Simulation summary

| Formula | Space group | System | expt. | Theory | Result |
|---|---|---|---|---|---|
| cubic barium chloride | Fm-3m, #225 | under uniaxial strain of +1.5% in the [001] direction | unstrained BaCl2 (Fm-3m): volume = 32.95 Å³/atom (diffraction) | DFT-LDA | volume 30 Å³/atom |
| monoclinic Ca4AsNbS8 | C2/m, #12 | - | - | DFT (PBE) | ⟨d⟩ from the As site to its 6 NNs 2.524 Å |